{"compound": "Na8Ca", "space_group": "I4/mmm", "system": "(110) surface", "method": "DFT (r2SCAN)", "work function [eV]": 2.80}
{"compound": "Sc3TiRh4SbTe3(111) slab", "space_group": "P-43m", "method": "r2SCAN+rVV10", "remark": "may be polar", "surface energy [J/m²]": 1.73}
{"compound": "rock-salt tin monosulfide", "space_group": "Fm-3m", "method": "r2SCAN+rVV10", "shear modulus [GPa]": 34, "Young's modulus [GPa]": 86, "observed": "SnS (Pnma): shear modulus 23.1 GPa (at room temperature, from the speeds of sound, on a sintered polycrystal), Young's modulus 39.6 GPa (ultrasonic pulse echo)"}
{"compound": "Ti2SiSe2(0001) slab", "space_group": "P-3m1", "method": "DFT (r2SCAN)", "surface energy [J/m²]": 0.05}
{"compound": "TlLa4AlTiTa4O20", "space_group": "P-1", "method": "DFT (r2SCAN)", "formation energy [eV per atom]": -3.28}
{"compound": "FeB (iron monoboride)", "space_group": "R-3m", "method": "DFT (r2SCAN)", "magnetic moment [μB per atom]": 0.00, "observed": "FeB (FeB type, Pnma): saturation moment per atom 0.56 μB (bulk magnetic measurements)"}
{"compound": "LaRu2AsN(110) slab", "space_group": "Cmcm", "method": "DFT (r2SCAN)", "surface energy [J/m²]": 1.41}
{"compound": "YZr3N4(100) slab", "space_group": "Pm-3m", "method": "DFT (LDA)", "surface energy [J/m²]": 1.55}